According to DFT-r2SCAN, W₃Ni₂N in P4₁32, #213 has an a of 6.625 Å. As measured, it has a = 6.663 Å (powder X-ray diffraction).

At the N12 level, the In_Ru defect in RuCo₂Ni in P6̄m2, #187 (1 in 9) (remark: doubtful: it includes the strain energy of another functional's geometry) shows a ΔE_sub of 0.82 eV.

At the DFT-HSE06 level, the Sc₃SiTe₂(010) surface in C2/m, #12 (6.0 Å film) (remark: doubtful: it includes the strain energy of another functional's geometry) shows a surface formation energy of 1.47 J/m^2.

At the DD-RSH-CAM level, GeBi₄Te₇ in P3̄m1, #164 shows a theoretical largest eigenvalue gap in the neighborhood of the Fermi level of 0.732 eV and a theoretical ε(lowest unoccupied) − ε(highest occupied) of 0.732 eV. Experiment gives it a band gap of 0.17 eV (layered, alternating Bi2Te3 quintuple and GeBi2Te4 septuple layers, PbBi4Te7 type, single crystal, 23 K, ARPES).

According to DFT-HSE06, the Cᵢ× defect in AuCu₂ in P6₃/mmc, #194 (36-atom cell, Cu-rich) (remark: doubtful: it includes the strain energy of another functional's geometry) has a formation enthalpy of 3.84 eV.

At the HSE06+D3(BJ) level, a 2D sheet of boron monoselenide in R3̄m, #166 (1 layer) shows an absorptance of the freestanding film at 589 nm of 0.000 % and an absorptance of the freestanding film at 193 nm of 30.50 %.

According to DFT (LDA), ScMnSi in P4/nmm has a net magnetization of 0.68 μB per atom.

According to r2SCAN+rVV10, Ca₂Pd₃ in Cmce, #64 has a theoretical band-gap energy of 0.00 eV.

At the DFT-HSE06 level, the Cd₂STe(100) surface in Pmn2₁, #31 (10.9 Å film) shows an EA of 3.84 eV.

At the DFT-HSE06 level, the Cr_V defect in Ta₂Nb₃VC₃ in P3m1, #156 (1 in 4) shows a ΔE_sub of 2.15 eV.

According to DFT-HSE06, a neutral Mg-on-Cu antisite in Mg4Au3Cu in R-3m (32-atom cell) has an average DOS within approximately ±0.4 eV of the Fermi level of 0.256 states/eV per atom.

According to r2SCAN+D3(BJ), a 2D sheet of NbPo₂H in R3m, #160 (3 layers) has a cleaving energy of 0.48 J/m^2.

According to DFT (LDA), the Ge_Bi defect (site 2 of 2) in Bi₃Se₄ in R3̄m, #166 (1 in 12) (remark: doubtful: it includes the strain energy of another functional's geometry) has a ΔE_sub of -0.07 eV.

At the DFT-r2SCAN level, the Heusler HfPd₂Sn(110) surface (11.5 Å film) shows a WF of 4.33 eV.

At the rev-vdW-DF2 level, Bi₄SeTe₅ in P2/m, #10 (remark: doubtful) shows an optical constant k at λ = 589 nm of 6.177.

At the SCAN+rVV10 level, the Ga_Zr defect (4-fold site) in Zr₃GeO₈ in I4̄2m, #121 (1 in 12) shows a theoretical largest eigenvalue gap in the neighborhood of the Fermi level of 4.535 eV and a theoretical ε(lowest unoccupied) − ε(highest occupied) of 0.000 eV.

According to DFT-HSE06, the Mg₂Pd₃Sn₂(112̄0) surface in R3m, #160 (11.2 Å film) has a WF of 4.28 eV.

According to DFT-r2SCAN, the Br_I defect in ZrVI₆ in P3̄1m, #162 (1 in 18) (remark: not the ground state) has a M_tot per cell of 9 μ_B and a maximum local spin moment of 2.646 μ_B.

According to DFT-HSE06, the Sc₄AgIn₂Ga(101̄0) surface in R3̄m, #166 (7.0 Å film) has a WF of 3.62 eV.

According to DFT-r2SCAN, the ScTi₃In₃(0001) surface in P6₃/m, #176 (11.7 Å film) has a surface formation energy of 1.26 J/m^2.

According to PET-MAD-S 1.6 (machine-learned potential), Hg₈Zn₄Se₆TeS₅ in Cm, #8 has a volume per atom of 26.3 Å^3/atom.

According to DFT-HSE06, Mg₄SnGeO₈ in F4̄3m, #216 has a ΔEf of -2.40 eV/atom.

At the DFT-PBEsol level, Al substituting for Cd in CdP2 in Pna21 (1 in 8) shows a theoretical ε(lowest unoccupied) − ε(highest occupied) of 0.000 eV.

According to rMS-RPBEl, Cd3ZnTe2Se2 in C2 has a volume per atom of 30.8 Å^3/atom.